Computed values

compound; symmetry; method; volume [Å³/atom]; experimental value
Mn₂AlB₄; Immm, orthorhombic; r²SCAN; 8.4; -
Pd₂PtS₃; P4₂/mmc, tetragonal; r²SCAN; 18.8; -
KAgS; Pnma; r2SCAN+rVV10; 30.5; -
SrCuZn₂; Cmcm, orthorhombic; r²SCAN; 20.7; -
GeO(SeO3); Pnma; r2SCAN+D4; 12.2; -
ZrGeO₄ (zirconium germanate); I4₁/amd, tetragonal; HSE06; 11.7; ZrGeO4 (I41/a): volume 10.41 Å³/atom (diffraction)
Rb₈AuIn₁₁; P6₃/m, hexagonal; r²SCAN; 40.5; -
Ni₂Be₃Si; P31m, trigonal; r²SCAN; 9.3; -
SrO₂ (strontium peroxide); Cmce, orthorhombic; rev-vdW-DF2; 14.6; SrO2 (I4/mmm): volume 13.76 Å³/atom (diffraction)
BaCu₂O₄; Fmmm, orthorhombic; r2SCAN+U; 15.7; -
TlAlSiO₄; P6₃, hexagonal; r²SCAN; 15.1; TlAlSiO4 (P21/c): volume 15.04 Å³/atom (diffraction)
Cs₁₄Rb₄O₇; P3̄, trigonal; r²SCAN; 51.0; -
Ti₃Co₃BeB₂; P6̄2m, hexagonal; PBEsol; 10.2; -
HfNb14O33; P-4m2; r²SCAN; 13.1; -
Sn3Si4As3P4; P-6; rev-vdW-DF2; 25.3; -
Mg₂AlF₇; P1̄, triclinic; r²SCAN; 10.6; -